DFT results

Mn4Fe3Ni (P-4m2) was studied in HSE06, where its net magnetic moment equals 3.25 μB per atom.
Within TASK, InAl4As4Sb (I-4m2) (+1.6% biaxial strain in the (001) plane) is found to have a mean electron effective mass of 0.19 electron masses.
Within PBEsol, SrAuIn (Pnma) is found to have a density of 8.670 g/cm³, a mean distance to the nearest neighbour of 2.970 Å, a lattice constant a of 7.653 Å, a lattice constant b of 4.742 Å, a lattice constant c of 8.432 Å and a mean distance from the Au site to its 9 nearest neighbours of 3.109 Å.
Within MEAM (force field), MnCo (Cmmm) (remark: not the ground state) is found to have a shear modulus (Hill average) of 57.35 GPa, a Young's modulus (Hill average) of 155.1 GPa, a Poisson's ratio (Hill average) of 0.352, a longitudinal speed of sound in a polycrystal of 5.509 km/s, a transverse speed of sound in a polycrystal of 2.634 km/s and an elastic Debye temperature of 391.4 K.
Ga2O3 (Pnma) (+1.5% uniaxial strain along [100]) was studied in r2SCAN+D3(BJ), where its volume equals 11.4 Å³ per atom. As measured, unstrained Ga2O3 (C2/m) has a volume of 10.44 Å³/atom (273 K, diffraction).
Pd2AgSn (P4/mmm) was studied in PBEsol, where its elastic Debye temperature equals 250.5 K.
Within HSE06+D3, C12H10Cl2ZnN2O4 (P-1) is found to have a calculated smallest direct gap of 3.998 eV.
Within PBEsol, CsAsH4 (C2) is found to have a hole mass (harmonic mean over directions) of 0.700 m_e.
NpS2 (P4/nmm) was studied in PET-OMat-S (machine-learned potential), where its volume equals 19.8 Å³ per atom.
Within PET-OMAD-S (machine-learned potential), KRhSe2 (R-3m) is found to have a shear modulus (Hill average) of 26.17 GPa, a Young's modulus (Hill average) of 67.72 GPa, an elastic constant C11 of 116.8 GPa, an elastic constant C12 of 40.31 GPa, an elastic constant C13 of 37.82 GPa and an elastic constant C33 of 57.91 GPa.
Within SevenNet-0 (machine-learned potential), Ir4Ru5Ni (P4/mmm) (remark: without LO-TO splitting) is found to have a highest zone-center phonon frequency of 286 cm⁻¹.
Pt6Al8Si (R-3) was studied in PET-MAD-S 1.6 (machine-learned potential), where its formation energy equals -1.01 eV per atom.
Within PBEsol0, BeCd5S4Te2 (P3m1) is found to have a calculated band gap of 1.24 eV.
VMnGaC (P-3m1) was studied in HSE06, where its calculated band gap equals 0.00 eV.
Within mBEEF, CS2 (P42/mnm) (+0.75% biaxial strain in the (001) plane) (remark: doubtful) is found to have a hole mass (harmonic mean over directions) of 1.330 m_e.
Within BLYP, Cr2FePt9 (P4/mmm) is found to have a net magnetic moment of 0.84 μB per atom.
Within optB88-vdW, CuPo (F-43m) is found to have an elastic constant C44 of 6.87 GPa, a Poisson's ratio (Hill average) of 0.459, a longitudinal speed of sound in a polycrystal of 2.572 km/s, a transverse speed of sound in a polycrystal of 0.706 km/s and an elastic Debye temperature of 77.56 K.
Within r2SCAN, HfGe2 (hafnium digermanide) (Cmcm) is found to have a lattice constant a of 3.781 Å, a lattice constant b of 15.02 Å, a lattice constant c of 3.743 Å, a density of 10.11 g/cm³, a mean distance to the nearest neighbour of 2.665 Å and a shortest distance from Hf to another atom of 2.754 Å. Experiment gives it a = 3.793 Å (polycrystal, powder X-ray diffraction, on the paper's own axes).
ScTiMn4 (P4/mmm) was studied in PET-OMat-S (machine-learned potential), where its formation energy equals -0.09 eV per atom.
V2Ir3Cd (P4/mmm) was studied in PBEsol, where its volume equals 14.5 Å³ per atom.
Within PET-MAD-S 1.6 (machine-learned potential), AlB4Sb3As2 (R3m) is found to have a formation energy of 0.24 eV per atom.
Within PBEsol, Ti3Ag3Au (Cmmm) (-0.8% biaxial strain in the (010) plane) is found to have a net magnetic moment of 0.08 μB per atom.
beta-lead(IV) oxide (+1% (110) biaxial strain, out-of-plane dimension fixed) was studied in PBEsol, where its calculated band gap equals 0.00 eV. In the lab, unstrained PbO2 (β, P42/mnm) shows an optical gap of 1.7 eV.
Within PBEsol, NbCrMo2C2N2 (P-3m1) (-1.5% uniaxial deformation along [11-20]) is found to have a density of states within about 0.4 eV of the Fermi level of 0.389 states/eV per atom, an energy relative to the unstrained cell of 3.368 meV/atom and a uniaxial stress, positive in tension of -7.411 GPa.